tetragonal Hf2Pd (I4/mmm) was studied in PBEsol (remark: doubtful), where its density of states within about 0.2 eV of the Fermi level equals 0.594 states/eV per atom and its mean Fermi velocity equals 4.847 10⁵ m/s.
Within PBEsol, BaNi2GeAs (C2/m) (+2% uniaxial strain along [010]) is found to have a density of states within about 0.2 eV of the Fermi level of 0.646 states/eV per atom, an energy relative to the unstrained cell of 2.717 meV/atom and a uniaxial stress, positive in tension of 2.321 GPa.
hexagonal ScNbN2I2 (P-6m2) was studied in RPBE+SOC (remark: doubtful: the average over energy may be far from the value at the Fermi level itself, and can even change the other way), where its density of states within about 0.2 eV of the Fermi level equals 0.614 states/eV per atom.
C40 VSi2 (P6222) was studied in PBEsol, where its density of states within about 0.2 eV of the Fermi level equals 0.583 states/eV per atom.
Within LDA, NiPb3P4 (I-42m) (-1% biaxial strain in the (100) plane) is found to have a density of states within about 0.2 eV of the Fermi level of 0.177 states/eV per atom, an energy relative to the unstrained cell of 1.217 meV/atom and a mean in-plane stress, positive in tension of -0.852 GPa.
Within PBEsol, tetragonal Sr2FeVO6 (P4/mmm) is found to have a density of states within about 0.2 eV of the Fermi level of 0.268 states/eV per atom, a spin polarisation near the Fermi level of -32.71 % and a largest spin moment on one atom of 2.674 μB.
Within rSCAN, C15 ZrCo2 (AFM, alternating (001) planes) is found to have a density of states within about 0.2 eV of the Fermi level of 1.027 states/eV per atom and a largest spin moment on one atom of 0.950 μB.
Within rSCAN, trigonal ordered Ta0.5Nb0.5CrAlC (P3m1) is found to have a density of states within about 0.2 eV of the Fermi level of 0.474 states/eV per atom.
TiV2RuO6 (R3) was studied in PBEsol, where its density of states within about 0.2 eV of the Fermi level equals 0.487 states/eV per atom, its spin polarisation near the Fermi level equals 70.63 % and its largest spin moment on one atom equals 1.316 μB.
monoclinic ordered PtGe0.5Si0.5 (P2_1/m) was studied in SCAN, where its density of states within about 0.2 eV of the Fermi level equals 0.222 states/eV per atom.
NbW (P4/nmm) was studied in rSCAN, where its density of states within about 0.2 eV of the Fermi level equals 0.642 states/eV per atom.
Within PBE, monoclinic TaNbC (P2/m) (+1% biaxial strain parallel to (001)) is found to have a density of states within about 0.2 eV of the Fermi level of 0.296 states/eV per atom.
half-Heusler MnNiSb (F-43m) was studied in PBEsol, where its density of states within about 0.2 eV of the Fermi level equals 0.253 states/eV per atom, its mean Fermi velocity equals 7.871 10⁵ m/s, its spin polarisation near the Fermi level equals 95.79 % and its largest spin moment on one atom equals 3.578 μB. Measurements on it find an ordered moment of 3.85 μB (half-Heusler, for Mn, spin moment only, XMCD sum rules).
Within WC, tetragonal Y2RhZn (P4/mmm) (+1.5% biaxial strain parallel to (001)) (remark: doubtful) is found to have a density of states within about 0.2 eV of the Fermi level of 0.698 states/eV per atom and a mean Fermi velocity of 4.470 10⁵ m/s.
Within PBEsol+SOC, cubic AgIn (Pm-3m) is found to have a density of states within about 0.2 eV of the Fermi level of 0.402 states/eV per atom and a mean Fermi velocity of 11.66 10⁵ m/s.
orthorhombic NbWMoSi6 (Imm2) (at 8 GPa) was studied in MS2, where its density of states within about 0.2 eV of the Fermi level equals 0.236 states/eV per atom.
hexagonal Ta2CrN3 (P-62m) was studied in PBE, where its density of states within about 0.2 eV of the Fermi level equals 0.264 states/eV per atom, its spin polarisation near the Fermi level equals 57.95 % and its largest spin moment on one atom equals 1.920 μB.
Within r²SCAN, cubic MoN (F-43m) is found to have a density of states within about 0.2 eV of the Fermi level of 1.050 states/eV per atom and a mean Fermi velocity of 3.847 10⁵ m/s.
hexagonal CaAgAs (P6_3/mmc) (keeping the SrAgAs lattice) was studied in PBE (remark: doubtful), where its density of states within about 0.2 eV of the Fermi level equals 0.024 states/eV per atom.
Within WC, BiTaSe4 (P-6m2) (+1.5% biaxial strain in the (0001) plane, other dimensions held) is found to have a density of states within about 0.2 eV of the Fermi level of 0.776 states/eV per atom.
rhombohedral Sb (R-3m) was studied in PBEsol (remark: doubtful), where its density of states within about 0.2 eV of the Fermi level equals 0.066 states/eV per atom.
cubic LaIn3 (Pm-3m) was studied in PBE+SOC, where its density of states within about 0.2 eV of the Fermi level equals 0.531 states/eV per atom.
Ni was studied in LDA, where its density of states within about 0.2 eV of the Fermi level equals 1.669 states/eV per atom, its mean Fermi velocity equals 2.832 10⁵ m/s, its spin polarisation near the Fermi level equals -77.87 % and its largest spin moment on one atom equals 0.576 μB. In the lab, Ni (Fm-3m) shows an ordered moment of 0.62 μB (for Ni, neutron scattering).
Within PBE, trigonal GaGe2BiSe5 (P3m1) is found to have a density of states within about 0.2 eV of the Fermi level of 0.284 states/eV per atom.